Computed values

Al2 C5 Hf7 (R-3m); DFT (r2SCAN); formation energy from the elements: -0.93 eV/atom
CsSc6Se8 (P2/m); DFT (r2SCAN); shear modulus: 23 GPa; Young's modulus: 58 GPa
MgPa2O6 (P-31m); DFT (r2SCAN); density: 7.56 g/cc; E<sub>compound</sub> − E<sub>competing</sub> phases: 263 meV/atom; cohesive energy per atom: 6.87 eV/atom
Fe4As2O9 (P321), element: Li; r2SCAN+U; specific capacity Q at full Li insertion: 51 mAh/g
Ti2IrO6 (P42/mnm), (110) surface; DFT (r2SCAN); γ<sub>surf</sub>: 0.96 J/m²
Mg5 N8 Tc2 (Pm), compare: mixture; LDA against the same mixture relaxed again; formation energy with respect to competing phases (LDA): 79 meV/atom
ordered Ga<sub>0.5</sub>Al<sub>1.5</sub>O<sub>3</sub> (R-3); DFT (r2SCAN); formation energy from the elements: -2.99 eV/atom
Ge (P2/m); r2SCAN+rVV10; volume: 22.7 Å3/atom; vs measured: Ge (Fd-3m): volume 22.63 Å³/atom (298 K, diffraction)
Cl8 Li1 O4 Sc1 U2 (C2/m); r2SCAN+rVV10; density: 4.11 g/cc; E<sub>compound</sub> − E<sub>competing</sub> phases: 11 meV/atom; cohesive energy per atom: 5.02 eV/atom
Cd3 O2 S1 (Cc); DFT (r2SCAN); volume: 18.8 Å3/atom
Ca1 N2 Ta1 (R-3m), He interstitial defect (He<sub>i</sub>); DFT (r2SCAN); He binding energy (one added atom): -2.52 eV; lattice volume expansion due to a single helium interstitial: 4.7 Å^3; change in total magnetization of the cell upon insertion of one He atom: 0.00 Bohr magnetons
O7 Se2 Tl2 (C2/c); r2SCAN+rVV10; E<sub>ST</sub>(h⁺): 0.61 eV; hole polaron level above the VBM: 1.64 eV
Cs1 Cu1 Se4 Sm2 (Cmcm); r2SCAN+rVV10; hydrogenic donor binding energy: 60.3 meV; effective donor Bohr radius a<sub>D</sub>: 8.3 Å; ε<sub>static</sub> (point-charge screening): 14.5
Bi12 Mo1 Sb11 Te36 (P1); r2SCAN+rVV10; maximum magnetic moment on an individual atom: 2.21 Bohr magnetons; μ_0M_s: 0.00 T; E(lowest non-FM order) − E(FM): -1 meV per magnetic atom
Fe2 Ga1 O12 V3 (P-1); r2SCAN+U; volume: 12.8 Å3/atom
TlCO3 (R-3); r2SCAN+rVV10; volume: 14.4 Å3/atom